a learned potential, at 300 K with vibrations, on a structure that the potential relaxed and DFT didn't run on ZnSe (zinc(II) selenide) finished: finite-temperature volume V at room temperature (MLIP, vibrations included) = 22.70 Å^3/atom [experiment: volume = 22.76 Å³/atom (diffraction)]
a learned potential, at 300 K with vibrations, on a structure that the potential relaxed and DFT didn't run on ZnAl2O4 spinel in Fd-3m finished: finite-temperature volume V at room temperature (MLIP, vibrations included) = 9.44 Å^3/atom [experiment: volume = 9.44 Å³/atom (diffraction)]
a learned potential, at 300 K with vibrations, on a structure that the potential relaxed and DFT didn't run on LiSrPO₄ (lithium strontium phosphate) in P6₁, #169 finished: finite-temperature volume V at room temperature (MLIP, vibrations included) = 12.68 Å^3/atom
a learned potential, at 300 K with vibrations, on a structure that the potential relaxed and DFT didn't run on Ti₂PdCu₂ in P4/nmm, #129 finished: finite-temperature volume V at room temperature (MLIP, vibrations included) = 14.37 Å^3/atom
a learned potential, at 300 K with vibrations, on a structure that the potential relaxed and DFT didn't run on CoTeO4 in P21/c finished: finite-temperature volume V at room temperature (MLIP, vibrations included) = 11.08 Å^3/atom
a learned potential, at 300 K with vibrations, on a structure that the potential relaxed and DFT didn't run on chalcopyrite zinc silicon phosphide in I4̄2d, #122 finished: finite-temperature volume V at room temperature (MLIP, vibrations included) = 19.02 Å^3/atom
a learned potential, at 300 K with vibrations, on a structure that the potential relaxed and DFT didn't run on YMoN₃ in C2/c, #15 finished: finite-temperature volume V at room temperature (MLIP, vibrations included) = 14.28 Å^3/atom
a learned potential, at 300 K with vibrations, on a structure that the potential relaxed and DFT didn't run on HfTa₂B₄ in Immm, #71 finished: finite-temperature volume V at room temperature (MLIP, vibrations included) = 10.70 Å^3/atom